DFT results

Ag2 Al1 Nb3 Ru6 (Immm) was studied in r2SCAN+rVV10 (remark: doubtful: the average over energy may be far from the value at the Fermi level itself, and can even change the other way), where its electronic density of states near the Fermi level (within about 0.4 eV) equals 0.822 states/eV per atom. Within DFT-PBEsol, Ti5Mo4Ru (P4/mmm) is found to have a lowest zone-centre optic mode frequency (negative when imaginary) of 29.21 cm^-1. WO3 (tungstic oxide) (Pbcn) ((001) biaxial strain, ε = -1%) was studied in DFT-PBEsol, where its volume equals 13.5 Å3/atom. Measurements on unstrained WO3 (P21/c) find a volume of 13.22 Å³/atom (diffraction). Within DFT-r2SCAN, Cu1 In3 (Pm-3m) is found to have an electronic density of states near the Fermi level (within about 0.2 eV) of 0.440 states/eV per atom, an avg. Fermi velocity vF of 12.73 10⁵ m/s and a ΔE relative to P3m1 of 78.41 meV atom⁻¹. Within DFT-r2SCAN, FeCo5Au2N2 (I4/mmm) is found to have an electronic density of states near the Fermi level (within about 0.2 eV) of 0.653 states/eV per atom, a spin polarization ratio near the Fermi energy of -69.72 % and a maximum spin magnetic moment on a single atom of 2.679 μ_B. V2WGe2 (P4/mbm) was studied in PET-OMat-S (machine-learned potential), where its shear modulus (VRH average) equals 60.51 GPa, its polycrystalline Young's modulus (Hill) equals 163.4 GPa, its elastic stiffness c11 equals 247.2 GPa, its elastic stiffness c12 equals 207.1 GPa, its elastic stiffness c13 equals 135.4 GPa and its elastic stiffness c33 equals 214.9 GPa. Within DFT-r2SCAN, Ag3 Co1 (Pm-3m) is found to have a bulk elastic modulus of 111 GPa. 3R delafossite YCuO2 ((0001) biaxial strain, ε = +2%) was studied in DFT-r2SCAN, where its strain energy equals 7.038 meV atom⁻¹ and its average in-plane normal stress (+ tensile, − compressive) equals 3.780 GPa. NaFeClBr3 (P1) was studied in DFT-r2SCAN (remark: doubtful: it includes the strain energy of another functional's geometry), where its formation enthalpy equals -1.23 eV per atom. Within DFT-HSE06, HfGeO4 (hafnium germanate) (I41/amd) is found to have a formation enthalpy of -2.67 eV per atom. Within vdW-DF-cx+U, K1 Lu1 Te2 (R-3m) is found to have a volume of 33.5 Å3/atom. C1 F5 N1 S2 (P-1) ((100) biaxial strain, ε = +1%) was studied in r2SCAN+D3(BJ) (remark: doubtful), where its direction-averaged hole mass mh (harmonic mean) equals 5.452 m₀.